How well do first-principles methods describe TbFe6Ge6 (Cmcm)?

### Volume
| source | value | notes |
|---|---|---|
| r²SCAN | 14.28 Å³/atom | calculated |
| PBE | 14.24 Å³/atom | calculated |
| measured | 14.19 Å³/atom | diffraction |